DFT results

compound & symmetry & system & method & remark & result & measured \\
\hline
ordered Sr₀.₈Ca₀.₂O & I4/m & - & HSE & - & calculated direct gap E_g^dir 4.98 eV; calculated band-gap energy (incl. SOC) 4.86 eV; calculated density 4.75 g/cm^3; formation energy ΔE_cp relative to the most competing phases 18 meV atom⁻¹ & - \\
beta-gadolinium molybdate & P4̄2₁m & interstitial Li atom & r²SCAN & may include the filling of a band & binding energy of an extra lithium atom to the host lattice 1.07 eV; voltage for inserting one lithium atom 1.07 V & - \\
ordered CdSnAs₁.₅P₀.₅ & C2 & - & a search for surface states (r2SCAN+rVV10) & may differ on a face or cut of like energy & calculated in-gap extent of unoccupied surface states below the bulk CBM 0.00 eV; calculated band gap narrowing due to occupied surface states 0.00 eV; calculated energy range of the band gap covered by surface states 0.00 eV & - \\
Li12Fe3Ge(HPO4)4(PO4)4 & P-1 & - & r2SCAN+U & - & ΔH_f -2.3 eV atom⁻¹ & - \\
Cu₂Ga₃Sr & Cmcm & - & r2SCAN+rVV10 & - & ΔH_f -0.4 eV atom⁻¹ & - \\
SrZnGe2 & P21/m & - & r2SCAN+rVV10 & - & net magnetization 0.0 μB/atom & - \\
Al₂Cr₃Mn(001) & P4mm & - & r²SCAN & on the Cr side of (001), with the saddle 0.31 eV below the gas & energy barrier for dissociating gaseous N₂ on the surface (r²SCAN) 0.00 eV & - \\
Al₄Ge₂NiSc₂ & I4/mmm & - & r2SCAN+rVV10 & - & calculated density 4.43 g/cm^3; formation energy ΔE_cp relative to the most competing phases -4 meV atom⁻¹; energy of cohesion 4.68 eV atom⁻¹; D(E_F) 0.30 per eV per atom & - \\
perovskite bismuth indate & Pna2₁ & - & r2SCAN, at 300 K with vibrations & - & mean atomic volume at room temperature (r²SCAN, lattice vibrations included) 14.30 A^3/atom & volume = 13.99 Å³/atom (diffraction) \\
Cu2ZnSiTe3S & Cm & - & HSE & - & calculated direct gap E_g^dir 1.31 eV; calculated density 5.38 g/cm^3; formation energy ΔE_cp relative to the most competing phases 34 meV atom⁻¹ & - \\
NNd₃S₃(101) & Pnma & - & r2SCAN+rVV10 & - & surface formation energy 0.8 J m-2 & - \\
η-Fe₃NW₃ & - & - & r²SCAN & - & lowest antisite pair formation energy 1.02 eV & - \\
Zr5NiSb3 & P63/mcm & (10-10) surface, no spin & r²SCAN & - & surface formation energy 1.2 J m-2 & - \\
La2Rh4Sb3 & Cmce & (101) surface, slab: large & RPBE & - & adsorption energy of atomic nitrogen at the GGA-RPBE level -0.27 eV; adsorption energy of atomic oxygen at the GGA-RPBE level -1.67 eV; RPBE adsorption energy of N relative to that of O 1.393 eV & - \\
CdDyRbSe₃ & Cmcm & - & r²SCAN & - & clamped-ion permittivity ε_∞ computed with the r2SCAN functional 5.16 & - \\
GePd₃(211) & I4/mcm & - & the study of adsorption in HSE06 (starting from r2SCAN's structures) & - & sulfur adsorption energy calculated with the HSE06 hybrid functional -1.253 eV & - \\